{"formula": "In5GaSb6", "sg": "C222", "case": "+1% biaxial strain in the (010) plane", "xc": "r²SCAN", "a-axis length [Å]": 6.552, "b [Å]": 19.25, "unit cell dimension c [Å]": 6.555, "calculated density [g/cc]": 5.521, "mean NN distance [Å]": 2.781, "minimum distance from Sb to its nearest neighbors [Å]": 2.698}
{"formula": "chalcopyrite CuAlS2", "sg": "I-42d", "case": "under biaxial strain of +2% in the (110) plane", "xc": "r²SCAN", "a-axis length [Å]": 5.307, "unit cell dimension c [Å]": 10.68, "calculated density [g/cc]": 3.418, "mean NN distance [Å]": 2.283, "minimum distance from Cu to its nearest neighbors [Å]": 2.321, "maximum first-shell bond length around copper [Å]": 2.337, "lab value": "unstrained CuAlS2 (I-42d): a = 5.323 Å, density 3.45 g/cm³"}
{"formula": "FeIr2Co", "sg": "Pmmn", "case": "under biaxial strain of +2% in the (001) plane", "xc": "GGA-PBEsol", "a-axis length [Å]": 4.240, "b [Å]": 5.417, "unit cell dimension c [Å]": 4.369, "calculated density [g/cc]": 16.52, "mean NN distance [Å]": 2.534, "minimum distance from Fe to its nearest neighbors [Å]": 2.534}
{"formula": "Ag3BiSe4", "sg": "Fmm2", "xc": "r²SCAN", "a-axis length [Å]": 8.622, "b [Å]": 8.634, "unit cell dimension c [Å]": 12.16, "calculated density [g/cc]": 6.226, "mean NN distance [Å]": 2.625}
{"formula": "NaAuTe", "sg": "P63/mmc", "xc": "GGA-PBEsol", "a-axis length [Å]": 4.651, "unit cell dimension c [Å]": 8.387, "calculated density [g/cc]": 7.346, "mean NN distance [Å]": 2.926, "lab value": "a = 4.567, c = 8.483 Å (diffraction)"}
{"formula": "RbMgBiCl6", "sg": "P312", "case": "P = 1.5 GPa", "xc": "HSE", "a-axis length [Å]": 6.797, "unit cell dimension c [Å]": 6.723, "calculated density [g/cc]": 3.280, "mean NN distance [Å]": 2.595, "minimum distance from Mg to its nearest neighbors [Å]": 2.496, "maximum first-shell bond length around magnesium [Å]": 2.496}
{"formula": "YPd4Cu2Si", "sg": "R-3m", "case": "under biaxial strain of -1.5% in the (0001) plane", "xc": "r²SCAN", "a-axis length [Å]": 4.312, "unit cell dimension c [Å]": 22.47, "calculated density [g/cc]": 9.223, "mean NN distance [Å]": 2.513, "minimum distance from Si to its nearest neighbors [Å]": 2.337, "maximum first-shell bond length around silicon [Å]": 2.597}
{"formula": "Ti2WMoCo8", "sg": "P3m1", "case": "P = 3 GPa", "xc": "GGA-PBEsol", "a-axis length [Å]": 4.620, "unit cell dimension c [Å]": 7.515, "calculated density [g/cc]": 10.13, "mean NN distance [Å]": 2.414, "minimum distance from W to its nearest neighbors [Å]": 2.680, "maximum first-shell bond length around tungsten [Å]": 2.817}
{"formula": "Cu2CdSnTe4", "sg": "I-42m", "case": "-2.4% biaxial strain in the (110) plane", "xc": "r²SCAN", "a-axis length [Å]": 6.246, "unit cell dimension c [Å]": 12.08, "calculated density [g/cc]": 6.128, "mean NN distance [Å]": 2.617, "minimum distance from Te to its nearest neighbors [Å]": 2.552, "maximum first-shell bond length around tellurium [Å]": 2.825, "lab value": "unstrained Cu2CdSnTe4 (I-42m): a = 6.198, c = 12.256 Å (powder); unstrained Cu2CdSnTe4 (tetragonal, I-42m): density 6.1318 g/cm³ (calculated from lattice parameters, X-ray diffraction)"}
{"formula": "BaAg2HfTeS2Se", "sg": "P1", "xc": "GGA-PBEsol", "a-axis length [Å]": 6.476, "b [Å]": 6.514, "unit cell dimension c [Å]": 6.543, "calculated density [g/cc]": 6.244, "mean NN distance [Å]": 2.589}
{"formula": "C", "sg": "C2/m", "xc": "HSE", "a-axis length [Å]": 7.011, "b [Å]": 2.503, "unit cell dimension c [Å]": 4.267, "calculated density [g/cc]": 3.315, "mean NN distance [Å]": 1.516, "lattice parameter β (conventional cell) [degrees]": 105.4, "lab value": "C (hex, P63/mmc): density 2.26 g/cm³"}
{"formula": "BaScRhO6", "sg": "P-31c", "case": "under biaxial strain of -1% in the (0001) plane", "xc": "r²SCAN", "a-axis length [Å]": 5.290, "unit cell dimension c [Å]": 11.43, "calculated density [g/cc]": 4.569, "mean NN distance [Å]": 2.006, "minimum distance from Rh to its nearest neighbors [Å]": 1.900, "maximum first-shell bond length around rhodium [Å]": 1.900}